Computed values

1. Ti4Cu in I4/mmm: SevenNet-l3i5 (machine-learned potential) bulk modulus 116 GPa
2. WGeSi in Cmmm: HSE06 hybrid DFT energy of formation -0.13 eV/atom
3. VFe2Ni in R-3m, lattice parameters set to MnFe2Ni values: optB86b-vdW net moment 1.12 μB/atom
4. MgPt6Si in P4/mmm: MS2 energy of formation -0.48 eV/atom
5. LaGa6Al in P4/mmm: HISS (remark: doubtful: the k-mesh, or the interpolation on it, may be too coarse) density of states within about 0.2 eV of the Fermi level 0.338 states/eV per atom
6. NbRhSn in F-43m: HLE17 calculated band gap 0.45 eV
7. ordered SrSe0.2S0.6Te0.2 in Cm: r2SCAN meta-GGA volume 30.3 Å³/atom
8. Sr2SeTe in R-3m: r2SCAN+rVV10 volume 33.6 Å³/atom
9. CuTa2Sb3 in P-4m2: r2SCAN meta-GGA (remark: without LO-TO splitting) top optical phonon 197 cm-1
10. BaZnGe in P63/mmc, +0.8% biaxial strain in the (0001) plane: rMGGAC calculated band gap 0.00 eV
11. K2SrPb2Se4 in C2/m: HSE06 hybrid DFT calculated smallest direct gap 1.690 eV
12. C40 CrSi2, +4.5% axial strain in the [11-20] direction: r2SCAN meta-GGA volume 11.9 Å³/atom; vs lab value: unstrained CrSi2 (P6422): volume 12.02 Å³/atom (diffraction)
13. InAl2NAs2 in P3m1: PET-OMat-S (machine-learned potential) volume 20.7 Å³/atom
14. stannite Cu2HgSnS4, -0.8% axial strain in the [100] direction: r2SCAN meta-GGA energy relative to the unstrained cell 0.176 meV/atom, uniaxial stress, positive in tension -0.325 GPa
15. ordered Hf0.5Ti0.5Rh3 in P4/mmm: r2SCAN meta-GGA phonon-limited resistivity at 300 K 13.9 μΩ cm
16. 1T-HfS2, 8 GPa: rVV10 (remark: without LO-TO splitting) top optical phonon 363 cm-1; vs lab value: HfS2 (P-3m1) at ambient pressure: highest zone-centre phonon 336 cm⁻¹ (single crystal, Raman scattering)
17. CoIn2 in P4/mmm: r2SCAN meta-GGA lowest optical phonon at the zone centre (negative if imaginary) 80.73 cm⁻¹
18. TiPtGa in P63/mmc: HISS+SOC volume 15.0 Å³/atom
19. HfZrGe in P4/nmm: MACE-MPA-0 (machine-learned potential) volume 19.9 Å³/atom
20. ordered Mg0.25Zn0.75S0.5Te0.5 in C2, +1.6% strain along the [100] axis, no transverse cell relaxation: DFT (PBEsol) lowest optical phonon at the zone centre (negative if imaginary) 65.14 cm⁻¹
21. FeBi2 in I4/mcm: DFT (PBEsol) (remark: without LO-TO splitting) top optical phonon 127 cm-1
22. NbRh in P4/mmm, +0.8% (100) biaxial strain: SevenNet-l3i5 (machine-learned potential) volume 16.2 Å³/atom; vs lab value: unstrained NbRh (P4/mmm): volume 15.38 Å³/atom (diffraction)
23. RhAsSe in P213, lattice parameters set to RhAsTe values: DD-RSH-CAM calculated smallest direct gap 1.437 eV
24. MgPb2SnTe4 in P2/m: TM energy of formation -0.47 eV/atom
25. VSe in P-6m2: vdW-DF density of states within about 0.2 eV of the Fermi level 0.931 states/eV per atom, mean Fermi velocity 2.857 10⁵ m/s
26. AgRh2Si in P4/mmm: HSE06 hybrid DFT density of states within about 0.2 eV of the Fermi level 0.334 states/eV per atom, mean Fermi velocity 6.582 10⁵ m/s
27. Sc3Ru2Ir in P4/mmm: r2SCAN+rVV10 density of states within about 0.2 eV of the Fermi level 0.528 states/eV per atom
28. AgCu4Sn in F-43m: HSE06 hybrid DFT bulk modulus 104 GPa
29. LaYCu2O6 in R32: r2SCAN+D3(BJ) calculated band gap 0.00 eV
30. WMo8 in I4/mmm, +1.2% (100) biaxial strain: r2SCAN meta-GGA lattice constant c 3.191 Å, density 11.02 g/cm³, mean distance to the nearest neighbour 2.745 Å, shortest distance from W to its first shell of neighbours 2.746 Å, longest distance from W to its first shell of neighbours 2.746 Å, strain normal to the (100) plane -0.742 %
31. TaGeSi in C2/c: r2SCAN meta-GGA density of states within about 0.2 eV of the Fermi level 0.264 states/eV per atom, Drude plasma energy (mean over directions) 3.879 eV, resistivity times mean free path, ρλ (mean over directions) 20.83 10⁻¹⁶ Ω m²
32. PtB in P-3m1: TM density of states within about 0.2 eV of the Fermi level 0.081 states/eV per atom